NaSc(HPO4)2 (Cc): calculated and measured properties

Volume: measured: 11.67 Å³/atom (293 K, diffraction) | calculated: DFT-r2SCAN 11.59 Å³/atom